First-principles data

CeZn$_{5}$ [P6/mmm], biaxial ε$_{∥}$ = +1.2%, (11$\bar{2}$0) plane; PET-OMat-S (machine-learned potential); volume: 18 Å³ per atom [experiment: unstrained CeZn5 (P6/mmm): volume = 18.21 Å³/atom (diffraction)]